MS-PBEl predicts that ordered Ta0.5Nb0.5S2 [No. 12] (remark: doubtful: it includes the strain energy of another functional's geometry) has a heat of formation of -0.97 eV per atom.
hybrid DFT (HSE06) predicts that ordered InP0.2As0.8 [No. 44] has an average volume per atom of 27.8 Å3/atom.
hybrid DFT (HSE06) predicts that Rh5Pt3 [No. 123] has a theoretical band-gap energy of 0.00 eV.
DFT (LDA) gives Ti5Mo2C7 [No. 166] (remark: doubtful: it includes the strain energy of another functional's geometry) a heat of formation of -0.66 eV per atom.
DFT (r2SCAN) predicts that Ga2SiTe [No. 122] has an elastic constant C33 of 92.50 GPa, an elastic constant C44 of 44.69 GPa, a Poisson's ratio νH in the Hill approximation of 0.242, a longitudinal sound speed in the polycrystalline material of 4.694 km s⁻¹, a vt (polycrystal) of 2.737 km s⁻¹ and a Debye temperature from elastic wave velocities of 305.9 K.
optPBE-vdW gives Ta4AlGe [No. 124] a near-Fermi-level density of states (DOS, window half-width ≈ 0.4 eV) of 0.615 states/eV per atom.
PET-OMat-S (machine-learned potential) gives SrMg3Hf2Zr2Sb8 [No. 12] a heat of formation of -0.43 eV per atom.
DFT (r2SCAN) gives a C substitutional on N (CN) (site 1 of 6) in Sc4InAlN6 [No. 156] (1 in 24) a substitutional energy of 4.16 eV.
DFT (LDA) predicts that CsRbNbVN4 [F-43m] has a heat of formation of -1.03 eV per atom.
r2SCAN+rVV10 predicts that Cu substituting for Ni in PdNiF6 [R-3] (1 in 4) has a net magnetic moment of the simulation cell (spin only) of 7 Bohr magnetons and a largest local magnetic moment (spin contribution) of 1.704 Bohr magnetons.
DFT (r2SCAN) predicts that HfZrAg(100) [No. 129] (6.2 Å film) has a specific surface energy of 1.77 J/m2.
hybrid DFT (HSE06) gives a Co substitutional on Rh (CoRh) in InRhF6 [No. 148] (1 in 4) (remark: doubtful: it includes the strain energy of another functional's geometry) a substitutional energy of -1.60 eV.
r2SCAN+SOC predicts that SrAu2Sn2 [No. 11] (remark: doubtful) has a near-Fermi-level density of states (DOS, window half-width ≈ 0.2 eV) of 0.410 states/eV per atom.
DFT (r2SCAN) predicts that Sr4Mg4GaSiSn2 [No. 6] (remark: doubtful) has an E_mix (ref. Sr2Mg2SiSn and Sr2Mg2GaSn, both P21/m) of -1.597 meV per atom.
SevenNet-l3i5 (machine-learned potential) predicts that Hf3ZrCo4Ni4In4 [P-43m] has an average volume per atom of 15.6 Å3/atom.
HSE03 gives the (010) surface of ScInGa2N4 [C2/m] (6.3 Å film) a CBM depth below vacuum of 3.79 eV.
optB86b-vdW predicts that a Ga substitutional on Ag (GaAg) (site 1 of 2) in Ag3PS4 [No. 31] (1 in 12) (remark: doubtful: it includes the strain energy of another functional's geometry) has a substitutional energy of 0.08 eV.
DFT (r2SCAN) gives neutral antisite Rb on the Cs sublattice (RbCs) in ordered Cs0.5Rb0.5MgBi [No. 99] (48-atom cell) a mean radial shift ⟨Δr⟩ of the defect's first neighbours (negative if inward) of -0.016 Å and a largest atomic shift in the host crystal of 0.045 Å.
DFT-PBEsol gives Al2O3 [No. 60] a length of lattice vector a of 7.030 Å, a b-axis lattice constant of 4.812 Å and a c-axis length of 4.950 Å.
SCAN+rVV10 gives a Li substitutional on Ag (LiAg) in alpha-AgGaO2 [No. 166] (1 in 7) a theoretical largest energy gap near the Fermi level of 1.309 eV and a theoretical gap between the highest occupied and lowest unoccupied levels of 1.309 eV. Measurements on undoped AgGaO2 (3-layer polytype, R-3m) find a band gap of 2.5 eV (powder, diffuse reflectance).
SevenNet-0 (machine-learned potential) predicts that Hf3PtAl3Ge2 [P-62m] (remark: without LO-TO splitting) has a highest optical phonon frequency at Γ of 329 cm^-1.
DFT (LDA) predicts that As substituting for Ti in C15 TiCo2 [Fd-3m] (1 in 8) has a near-Fermi-level density of states (DOS, window half-width ≈ 0.4 eV) of 1.346 states/eV per atom, a net magnetic moment of the simulation cell (spin only) of 0.002 Bohr magnetons and a largest local magnetic moment (spin contribution) of 0.000 Bohr magnetons.
DFT-PBEsol gives a neutral Mo-on-Ni antisite in MoPtNi4 [F-43m] (24-atom cell, from the pure elements) an energy of formation of 0.85 eV.
DFT (r2SCAN) predicts that IrCo2AgAl4(11-20) [No. 166] (8.4 Å film) has a work function φ of 4.91 eV.